Calculated properties

DFT-r2SCAN predicts that Al3Ni4W (No. 139) has a cell volume per atom of 12.3 Å³/atom.
DFT (LDA) gives cubic double perovskite strontium aluminum tantalate a cell volume per atom of 11.4 Å³/atom.
DFT-PBEsol gives Ru3MoNbV (No. 99) a cell volume per atom of 14.4 Å³/atom.
Experimentally, unstrained C4H12Br6O4Ta2 (P-1) has a volume of 14.38 Å³/atom (100 K, diffraction). rVV10 predicts that C4H12Br6O4Ta2 (No. 2) ((001) plane strained biaxially by -3%) has a cell volume per atom of 14.0 Å³/atom.
DFT-r2SCAN predicts that YNaK2Cl6 (No. 148) ((0001) plane strained biaxially by -1.5%) has a cell volume per atom of 28.4 Å³/atom.
DFT-PBEsol predicts that In2NiAg (No. 156) (12 GPa) has a cell volume per atom of 16.6 Å³/atom.
PET-OMAD-S (machine-learned potential) gives Rh2NiPtAl4 (Amm2) (at 10 GPa) a cell volume per atom of 12.5 Å³/atom.
MACE-MPA-0 (machine-learned potential) gives Ni7Mn (No. 225) (16 GPa) a cell volume per atom of 10.4 Å³/atom.
DFT-r2SCAN gives Cd3MgS3Se (No. 47) a cell volume per atom of 20.4 Å³/atom.
GAM gives Ga4Sb4P5As3 (Pmm2) (remark: doubtful: it relaxed to a cell whose proportions differ from the given one's by over 8%) a cell volume per atom of 25.1 Å³/atom.
MACE-MPA-0 (machine-learned potential) gives Al3GaN2P2 (No. 156) ((11-20) plane strained biaxially by -1.5%) a cell volume per atom of 15.3 Å³/atom.
DFT-r2SCAN predicts that YSiGe (No. 194) has a cell volume per atom of 20.4 Å³/atom.
SevenNet-l3i5 (machine-learned potential) gives TiWSr2O6 (No. 12) a cell volume per atom of 13.0 Å³/atom.
DFT-PBEsol predicts that RaSnCl6 (R-3) has a cell volume per atom of 26.3 Å³/atom.
DFT-r2SCAN predicts that AlTi7N2 (No. 225) has a cell volume per atom of 14.2 Å³/atom.
PET-OMat-S (machine-learned potential) predicts that Ti2ZrGeO8 (No. 8) (10 GPa) has a cell volume per atom of 11.6 Å³/atom.